Simulation summary

Formula  Space group  System  experimental value  Method  Remark  Result
MgMnPd6  I4mm  -  -  PET-OMat-S (machine-learned potential)  -  elastic constant C44 72.88 GPa; Poisson's ratio (Hill average) 0.350; longitudinal speed of sound in a polycrystal 4.410 km/s; transverse speed of sound in a polycrystal 2.119 km/s; elastic Debye temperature 285.2 K
InSiGe2C3N  Pm  -  -  HSE06+BSE  -  refractive index at 589 nm with excitons 2.810
Sn3Ge7Pb2  Cm  -  -  PET-OMAD-S (machine-learned potential)  -  shear modulus (Hill average) 20.79 GPa; Young's modulus (Hill average) 54.31 GPa; Poisson's ratio (Hill average) 0.306; longitudinal speed of sound in a polycrystal 3.464 km/s; transverse speed of sound in a polycrystal 1.831 km/s; elastic Debye temperature 199.4 K
TiWMn4  F-43m  -  -  DFT (PBEsol)  -  density of states within about 0.2 eV of the Fermi level 1.574 states/eV per atom
tin diselenide (SnSe2)  R-3m  uniaxial [11-20] strain of +3%  unstrained SnSe2 (P-3m1): volume = 25.74 Å³/atom (diffraction)  HSE06+D3  -  volume 27.6 Å³ per atom
Ga3AlN2Sb2  Pm  -  -  SCAN+rVV10  doubtful: it includes the strain energy of another functional's geometry  formation energy -0.16 eV per atom
K2HgCl4  C2/m  -  -  DFT (PBEsol)  -  lowest optical phonon at the zone centre (negative if imaginary) 31.96 cm⁻¹; mean electronic relative permittivity 3.155; long-wavelength refractive index (mean over directions) 1.776
CrMnAl2  P4/mmm  -  -  HSEsol  doubtful  bulk modulus 76 GPa
TiS2O6  P-3m1  -  -  optB88-vdW  -  volume 13.5 Å³ per atom
molybdenum disilicide (MoSi2)  P6422  at the lattice parameters of TaSi2  -  DFT (r2SCAN)  -  median energy of the optical transitions 2.649 eV
VFe2Pt2  C2/m  uniaxial [010] strain of -1%  -  DFT (r2SCAN)  doubtful  density of states within about 0.2 eV of the Fermi level 0.675 states/eV per atom; spin polarisation near the Fermi level -22.21 %; largest spin moment on one atom 3.000 μB
Li2CdSiTe4  I-42m  -  -  DFT (r2SCAN)  -  volume 30.6 Å³ per atom